Computed values

SmAuGe (Cmc2<sub>1</sub>); r²SCAN; net spin moment 0.00 μ_B/atom
MnRhNiIn (Pmmm); PBEsol; net spin moment 1.14 μ_B/atom
wolframite NiWO<sub>4</sub>, +2% biaxial (010) strain at constant perpendicular cell length; LAK; net spin moment 0.33 μ_B/atom
FeS (P-6m2), P = 12 GPa; PBEsol+SOC (remark: not the ground state); net spin moment 0.93 μ_B/atom
TaMoCo<sub>3</sub>Cu (R3m); PBEsol; net spin moment 0.10 μ_B/atom
HfFe2 (Fd-3m), on the lattice of HfMo2; PBEsol; net spin moment 1.26 μ_B/atom; vs lab value: unstrained HfFe2 (MgCu2 type, Fd-3m): saturation moment per atom 0.973 μB
BaSrTiRuO<sub>6</sub> (F-43m), [111] axis strained uniaxially by +1.5%; MS-PBEl; net spin moment 0.20 μ_B/atom
CdMnOS (Pmmn), up-down-up-down spin configuration; LDA; net spin moment 0.00 μ_B/atom
Zn<sub>2</sub>CrS<sub>4</sub> (P1); BEEF-vdW (remark: not the ground state); net spin moment 0.14 μ_B/atom
Sm4SbSe3 (I4/mmm), -2% biaxial strain in the (001) plane; PBEsol; net spin moment 2.87 μ_B/atom
PuGa<sub>2</sub> (P6/mmm), +0.75% (11-20) biaxial strain; r²SCAN; net spin moment 1.89 μ_B/atom
NpFe<sub>2</sub>Si<sub>2</sub> (I4/mmm), +3% (001) biaxial strain; LDA (VWN); net spin moment 0.56 μ_B/atom
TmCsTe2 (R-3m); HSEsol; net spin moment 0.50 μ_B/atom
CrAs<sub>2</sub>Se<sub>6</sub> (R3); LDA; net spin moment 0.22 μ_B/atom
Mn<sub>2</sub>OsSi (F-43m); OFR2; net spin moment 0.50 μ_B/atom
ordered Ba<sub>0.5</sub>Ca<sub>0.5</sub>Mn<sub>2</sub>Bi<sub>2</sub> (Pm); PBEsol (remark: not the ground state); net spin moment 1.37 μ_B/atom
CrAsSe (Pca2<sub>1</sub>), uudd state; M06-SX; net spin moment 0.00 μ_B/atom
C15 EuRh<sub>2</sub>, -3.6% biaxial (001) strain at constant perpendicular cell length; r²SCAN; net spin moment 2.11 μ_B/atom
YCrCo6 (P4/mmm); r²SCAN (remark: doubtful); net spin moment 0.56 μ_B/atom
VCrMnGe (F-43m); r²SCAN (remark: doubtful); net spin moment 0.50 μ_B/atom
CrSO6 (P4/mmm); r²SCAN; net spin moment 0.26 μ_B/atom
molysite (FeCl<sub>3</sub>) (R-3); r2SCAN+rVV10 (remark: not the ground state); net spin moment 1.25 μ_B/atom
UIr (P2<sub>1</sub>/c), [010] axis strained uniaxially by +4.5%; optPBE-vdW; net spin moment 0.71 μ_B/atom; vs lab value: unstrained UIr (P21/c): saturation moment per atom 0.25 μB (2 K, magnetisation along the easy axis)
Cu<sub>2</sub>GaTiS<sub>4</sub> (I-4); PBEsol; net spin moment 0.12 μ_B/atom
L21 MnCo<sub>2</sub>Si, -2% (111) biaxial strain; LDA (remark: doubtful: the smearing may have much effect on the result); net spin moment 1.24 μ_B/atom; vs lab value: unstrained MnCo2Si (Fm-3m): saturation moment per atom 1.225 μB
MnRu<sub>5</sub>Si<sub>4</sub> (P4/mmm); LDA (remark: not the ground state); net spin moment 0.35 μ_B/atom
CrFeRhGe (F-43m); r²SCAN; net spin moment 0.77 μ_B/atom; vs lab value: CrFeRhGe (alloy, Fm-3m): saturation moment per atom 0.725 μB (3 K, saturation magnetisation from M-H curve)
full-Heusler ZrCo<sub>2</sub>Ga (Fm-3m), +1% (001) biaxial strain; rMS-RPBEl; net spin moment 0.25 μ_B/atom
NiZrGeAs (P4/nmm), under +1.5% shear between [110] and [001]; PBEsol; net spin moment 0.04 μ_B/atom
Co<sub>2</sub>Pt<sub>2</sub>Cu<sub>3</sub> (I4mm); SOGGA; net spin moment 0.59 μ_B/atom
SrVF<sub>6</sub> (R-3m); HSE06; net spin moment 0.12 μ_B/atom
VMo2S4Te2 (P3m1); HSE06+D3(BJ); net spin moment 0.13 μ_B/atom